Simulation summary

rock-salt InN (Fm3̄m, #225) by DFT (PBEsol) -> V/N 12.6 Å3/atom; vs experiment: InN (P63mc): volume 15.39 Å³/atom (diffraction)